Within DFT-PBEsol, D022 ZrAl3 (space group I4/mmm) is found to have a volume of 17.3 Å³/atom.

Ga2Al2SbAs3 (space group P-4m2, No. 115) was studied in rev-vdW-DF2, where its hole mass (harmonic mean over directions) equals 0.100 m_e.

TiTaC2 (space group R-3m, No. 166) was studied in SevenNet-0 (machine-learned potential), where its volume equals 10.7 Å³/atom.

ordered Mg0.5Zn0.5F2 (space group I4_1/amd, No. 141) was studied in PBE+rVV10L, where its theoretical band gap equals 4.24 eV.

Pb2SeSO6 (space group Pm) (+2% biaxial strain in the (010) plane, other dimensions held) was studied in DFT-PBEsol, where its mean distance to the nearest neighbour equals 1.810 Å, its shortest distance from Pb to its first shell of neighbours equals 2.505 Å and its longest distance from Pb to its first shell of neighbours equals 3.042 Å.

V6PbGe (space group P-6m2, No. 187) was studied in SevenNet-0 (machine-learned potential), where its volume equals 15.0 Å³/atom.

BaSr2MnF10 (space group Cmcm, No. 63) was studied in PBE+U, where its volume equals 14.7 Å³/atom.

Within MACE-MPA-0 (machine-learned potential), Ba3TaSn2O9 (space group P4/mmm, No. 123) is found to have a formation energy of -2.60 eV/atom.

Zn4SSe2Te (space group I-4) was studied in DFT-PBE, where its bulk modulus equals 55 GPa.

indium bismuthide (space group P4/nmm, No. 129) (+1.2% [001] uniaxial strain) was studied in PET-OMat-S (machine-learned potential) (remark: without LO-TO splitting), where its highest zone-center phonon equals 129 cm-1.

Ta3Si5 (space group P4/mmm, No. 123) (external pressure of 10 GPa) was studied in PW91, where its density of states within about 0.2 eV of the Fermi level equals 0.743 states/eV per atom.

Within SevenNet-0 (machine-learned potential), TiO2 (space group Fm-3m) (on the lattice of ZrO2) is found to have an elastic constant C11 of 357.5 GPa, an elastic constant C12 of -2.04 GPa and an elastic constant C44 of -0.59 GPa.

Within GFN1-xTB (tight binding), platinum disulfide (space group P-3m1, No. 164) (+2% isotropic strain within the (0001) plane) (remark: without LO-TO splitting) is found to have a highest zone-center phonon of 272 cm-1. When PtS2 (P-3m1) is measured, the highest zone-centre phonon is 343 cm⁻¹ (film, Raman).

Within DFT-r2SCAN, ordered Sn0.1Si0.4Ge0.5 (space group I-4, No. 82) (+2% [100] uniaxial strain) is found to have an electron effective mass of 0.27 m_e.

ordered MoSe1.5Te0.5 (space group P3m1, No. 156) was studied in DFT (LDA), where its hole mass (harmonic mean over directions) equals 1.201 m_e.

copper indium sulfide (space group P6_3/mmc, No. 194) was studied in SevenNet-l3i5 (machine-learned potential), where its lowest optical phonon at the zone centre (negative if imaginary) equals 14.75 cm⁻¹.

Within DFT-PBE, h-tungsten(VI) oxide (space group P6/mmm, No. 191) is found to have a bulk modulus of 178 GPa. In the lab, WO3 (P21/c) shows a bulk modulus of 27 GPa.

Within TPSS, ordered NbAs0.5P0.5 (space group Imm2, No. 44) (remark: doubtful) is found to have a density of states within about 0.2 eV of the Fermi level of 0.165 states/eV per atom and a mean Fermi velocity of 3.196 10⁵ m/s.

InGaBiI (space group P6_3mc, No. 186) was studied in rSCAN (remark: doubtful: it includes the strain energy of another functional's geometry), where its formation energy equals -0.13 eV/atom.

Within Tersoff (force field), GeSi2 (space group C2/m, No. 12) (remark: without LO-TO splitting) is found to have a highest zone-center phonon of 532 cm-1.

ordered Mg0.5Cd0.5S (space group P3m1, No. 156) (+1% [1-100] uniaxial strain) was studied in DFT-PBE, where its lowest optical phonon at the zone centre (negative if imaginary) equals 64.48 cm⁻¹, its mean electronic relative permittivity equals 4.900 and its long-wavelength refractive index (mean over directions) equals 2.214.

Within PBE+rVV10L, MoVS2Se2 (space group P-6m2, No. 187) (-1.5% isotropic strain within the (0001) plane) is found to have a magnetic moment of 0.11 μB/atom.

Within DFT (LDA), 1T-germanium disulfide (space group P-3m1, No. 164) is found to have an energy relative to the P42/nmc structure of 14.77 meV/atom.

PbSnTi2O6 (space group P4/mmm) was studied in MACE-MPA-0 (machine-learned potential), where its shear modulus (Hill average) equals 86.24 GPa, its Young's modulus (Hill average) equals 223.3 GPa, its elastic constant C11 equals 292.2 GPa, its elastic constant C12 equals 125.5 GPa, its elastic constant C13 equals 126.0 GPa and its elastic constant C33 equals 293.0 GPa.

RuPd2NiGe4 (space group Pm) was studied in r²SCAN+rVV10, where its theoretical band gap equals 0.00 eV.

Within DFT-PBEsol, MnAl (space group Pm-3m) is found to have a density of states within about 0.2 eV of the Fermi level of 1.023 states/eV per atom, a mean Fermi velocity of 2.631 10⁵ m/s, a spin polarisation near the Fermi level of -82.85 % and a largest spin moment on one atom of 1.835 μB. When MnAl (τ, P4/mmm) is measured, the ordered moment is 1.94 μB (for Mn).

Within DFT-r2SCAN, bct tin (space group I4/mmm, No. 139) is found to have a density of 7.239 g/cm³, a mean distance to the nearest neighbour of 3.318 Å, a lattice constant a of 3.528 Å, a lattice constant c of 4.377 Å and a mean distance from the Sn site to its 12 nearest neighbours of 3.388 Å. Measurements on it find a = 3.182, c = 5.831 Å (diffraction). Measurements on Sn (white tin (β, body-centred tetragonal), I41/amd) find a density of 7.3 g/cm³.

Within DFT-PBEsol, Sr4HgCdGe2 (space group R-3m) (at 1 GPa) is found to have a volume of 28.1 Å³/atom.

CaSn (space group Cmcm, No. 63) was studied in WC, where its formation energy equals -0.74 eV/atom. As measured, it has a formation enthalpy of -38 kcal/mol (298 K).

Within SevenNet-0 (machine-learned potential), Hg2BrI (space group I4mm) (+2% biaxial strain in the (110) plane) is found to have a volume of 39.2 Å³/atom.

ordered Cd0.5Zn0.5S (space group Ima2, No. 46) was studied in DFT-PBE, where its energy relative to the P-4m2 order equals 7.305 meV/atom.

CoPd2NiGe4 (space group Pm, No. 6) (-1.5% isotropic strain within the (001) plane) was studied in r²SCAN+rVV10, where its theoretical band gap equals 0.00 eV.